DFT results

Within HSEsol, monoclinic Sn3Ge4Si3 (Cm) (remark: doubtful: the step to a band edge, which was taken from another method's bands, may not hold here) is found to have a calculated VBM–CBM gap of 0.00 eV.

The (101) surface of L10 NiFe (P4/mmm) (10.1 Å film) was studied in r2SCAN meta-GGA, where its average DOS within approximately ±0.2 eV of the Fermi level equals 0.681 states/eV per atom, its spin polarization ratio near the Fermi energy equals -59.55 % and its maximum atom-resolved spin moment equals 3.068 Bohr magnetons.

Within DFT (PBE), the (11-20) surface of trigonal Pd2AgSn2 intermetallic (P3m1) (4.4 Å thin film) is found to have a work function φ of 4.53 eV.

Within DFT-LDA, PtNiSi2 (P4mm) (remark: doubtful: it includes the strain energy of another functional's geometry) is found to have a ΔEf of -0.56 eV/atom.

When CuGaSe2 (I-42d) is measured, the volume is 21.76 Å³/atom (293 K, diffraction). Within DFT (PBEsol), tetragonal CuGaSe2 (copper gallium selenide) (P4/mmm) is found to have a V/N of 17.9 Å³/atom.

Within BLYP, the (010) surface of ZrTiSi2 (Pmc21) (15.4 Å film) is found to have an average DOS within approximately ±0.2 eV of the Fermi level of 0.625 states/eV per atom.

As measured, bulk ZnSe0.5Te0.5 (alloy, F-43m) has a band gap of 2.12 eV. Within PW91, the (11-20) surface of rhombohedral Zn2SeTe (R3m) (6.3 Å thin film) is found to have a calculated VBM–CBM gap of 1.72 eV.

Within vdW-DF-cx, N-melilite La2Si3N4O3 is found to have a calculated VBM–CBM gap of 2.80 eV.